Mo₁₆AgAu intermetallic (#12) (-0.8% strain applied along the [100] axis) was studied in PBEsol, where its atomic volume equals 15.6 Å3/atom.
In the lab, unstrained CaZrO3 (Pnma) shows a volume of 12.87 Å³/atom (diffraction). Within rigid-ion Morse (force field), orthorhombic calcium zirconium oxide (#62) (+1.6% strain applied along the [010] axis) is found to have an atomic volume of 13.0 Å3/atom.